formula; space group; case; observed; theory; result
CaIrO3-type manganese(III) oxide; -; -; Mn2O3 (bixbyite, Tl2O3 type, Ia-3): density 5.032 g/cm³ (298 K, X-ray density); r2SCAN; "lattice parameter a 2.853 Å; cell length b 9.439 Å; lattice parameter c 7.040 Å; density ρ 5.530 g/cc; mean nearest-neighbor separation 1.961 Å"
Ba3ZnSe4; R-3c; +1.6% uniaxial strain along [0001]; -; r2SCAN; "lattice parameter a 9.566 Å; lattice parameter c 20.04 Å; density ρ 4.978 g/cc; mean nearest-neighbor separation 2.855 Å; shortest center-to-vertex distance in the Ba coordination polyhedron 3.351 Å; maximum distance from Ba to its first-shell neighbors 3.424 Å"
Nb₄Ti; C2/m; -1.6% uniaxial strain along [100]; -; r2SCAN; "lattice parameter a 13.62 Å; cell length b 4.649 Å; lattice parameter c 2.832 Å; density ρ 7.854 g/cc; mean nearest-neighbor separation 2.803 Å; shortest center-to-vertex distance in the Ti coordination polyhedron 2.832 Å"
SiMnSe₄; C2/m; -0.5% biaxial strain in the (100) plane; -; rVV10; "lattice parameter a 13.25 Å; cell length b 3.535 Å; lattice parameter c 6.225 Å; density ρ 5.136 g/cc; mean nearest-neighbor separation 2.492 Å; shortest center-to-vertex distance in the Se coordination polyhedron 2.491 Å"
α-Mg2V2O7; P21/c; -; "a = 6.605, b = 8.414, c = 9.483 Å (alpha, monoclinic, powder XRD, on the paper's own axes); Mg2V2O7 (triclinic, P-1): density 3.1 g/cm³ (observed density)"; HSE06; "lattice parameter a 6.612 Å; cell length b 8.390 Å; lattice parameter c 9.472 Å; density ρ 3.379 g/cc; mean nearest-neighbor separation 1.749 Å; β angle of the conventional unit cell 101.0 °"
Ga₆InN₄As₃; R3m; +0.5% biaxial strain in the (0001) plane; -; r2SCAN; "lattice parameter a 3.600 Å; lattice parameter c 62.28 Å; density ρ 5.801 g/cc; mean nearest-neighbor separation 2.072 Å; shortest center-to-vertex distance in the As coordination polyhedron 2.332 Å; maximum distance from As to its first-shell neighbors 2.625 Å"
Ni₂PdCo₃; Amm2; -; -; PBEsol; "lattice parameter a 4.057 Å; cell length b 2.526 Å; lattice parameter c 13.14 Å; density ρ 9.883 g/cc; mean nearest-neighbor separation 2.447 Å"
Ta₂Te₃; C2/m; -0.5% uniaxial strain along [010]; Ta2Te3 (C2/m): b = 3.5, c = 12.237 Å (powder, Guinier X-ray diffraction, on the paper's own axes); r²SCAN+D3(BJ); "lattice parameter a 14.62 Å; cell length b 3.499 Å; lattice parameter c 12.24 Å; density ρ 9.431 g/cc; mean nearest-neighbor separation 2.799 Å; shortest center-to-vertex distance in the Te coordination polyhedron 2.776 Å"
In₉AgNi₅; P31m; -1% biaxial strain in the (0001) plane; -; r2SCAN; "lattice parameter a 7.593 Å; lattice parameter c 5.419 Å; density ρ 8.805 g/cc; mean nearest-neighbor separation 2.645 Å; shortest center-to-vertex distance in the In coordination polyhedron 2.589 Å; maximum distance from In to its first-shell neighbors 3.316 Å"
TlRhTaLi; F4̄3m; -; -; PBEsol; "lattice parameter a 6.317 Å; density ρ 13.05 g/cc; mean nearest-neighbor separation 2.735 Å"
GdNbO4; I41/a; -; -; PBEsol; "lattice parameter a 5.220 Å; lattice parameter c 11.02 Å; density ρ 6.947 g/cc; mean nearest-neighbor separation 1.954 Å"
C₇H₉NO₂S; P1; -; a = 5.156, b = 8.325, c = 9.858 Å (single crystal, 295 K, single-crystal X-ray diffraction, on the paper's own axes); r²SCAN+D3(BJ); "lattice parameter a 5.005 Å; cell length b 8.169 Å; lattice parameter c 9.680 Å; density ρ 1.508 g/cc; mean nearest-neighbor separation 1.160 Å; shortest center-to-vertex distance in the N coordination polyhedron 1.017 Å"
SnNbSe₄; -; two-dimensional crystal; -; r2SCAN; "lattice parameter a 3.664 Å; cell length b 6.756 Å; mean nearest-neighbor separation 2.631 Å; height difference Δz between the highest and lowest atoms 3.102 Å; shortest center-to-vertex distance in the Sn coordination polyhedron 2.723 Å; maximum distance from Sn to its first-shell neighbors 2.773 Å"
In₅Ru₄Fe; P4/mmm; at 7.5 GPa; -; PBEsol; "lattice parameter a 3.153 Å; lattice parameter c 15.52 Å; density ρ 11.13 g/cc; mean nearest-neighbor separation 2.708 Å; shortest center-to-vertex distance in the In coordination polyhedron 2.686 Å; maximum distance from In to its first-shell neighbors 3.153 Å"
InB₃N₄; Amm2; -0.75% biaxial strain in the (010) plane; -; HSE06; "lattice parameter a 2.620 Å; cell length b 7.123 Å; lattice parameter c 8.253 Å; density ρ 4.382 g/cc; mean nearest-neighbor separation 1.520 Å; shortest center-to-vertex distance in the N coordination polyhedron 1.313 Å"
Sc5GeTe4; I4/m; -; -; r2SCAN; "lattice parameter a 9.249 Å; lattice parameter c 5.802 Å; density ρ 5.405 g/cc; mean nearest-neighbor separation 2.780 Å; shortest center-to-vertex distance in the Sc coordination polyhedron 2.644 Å; maximum distance from Sc to its first-shell neighbors 3.129 Å"